Simulation summary

crystal  space group  theory  calculated band gap [eV]  experiment
Nb$_2$SnO$_6$  P3  r2SCAN  2.00  Nb2SnO6 (C2/c): band gap = 2.4 eV